{"formula": "2H-calcium digermanide", "case": "under biaxial strain of +2% in the (0001) plane", "xc": "PET-MAD-S 1.6 (machine-learned potential)", "volume [Å³ per atom]": 24.2}
{"formula": "Ge3Sn", "sg": "P-3m1", "case": "+0.8% biaxial strain in the (0001) plane", "xc": "GGA-PBE", "remark": "without LO-TO splitting", "highest zone-center phonon [cm⁻¹]": 247}
{"formula": "m-lithium zirconium oxide", "case": "under biaxial strain of +0.5% in the (001) plane", "xc": "RPBE", "remark": "doubtful", "hole mass (harmonic mean over directions) [m_e]": 1.512}
{"formula": "scandium orthoaluminate", "sg": "R3c, #161", "case": "under biaxial strain of +3% in the (0001) plane", "xc": "rigid-ion Morse (force field)", "volume [Å³ per atom]": 10.4, "measured": "unstrained ScAlO3 (Pnma): volume 9.30 Å³/atom (283 K, diffraction)"}
{"formula": "Zr2InC MAX phase", "sg": "P63/mmc", "xc": "MACE-MPA-0 (machine-learned potential)", "volume [Å³ per atom]": 18.4}
{"formula": "ZrTi3Si4", "sg": "Pm", "xc": "r²SCAN", "density of states within about 0.2 eV of the Fermi level [states/eV per atom]": 0.279}
{"formula": "Cs2NaScI6 (cesium sodium scandium iodide)", "sg": "Fm-3m, #225", "xc": "DFT-LDA", "computed band gap [eV]": 2.13, "measured": "optical gap 3.1 eV (powder, diffuse reflectance)"}
{"formula": "cubic perovskite strontium chromite", "sg": "Pm-3m, #221", "xc": "optB88-vdW", "magnetic moment [μB per atom]": 0.00}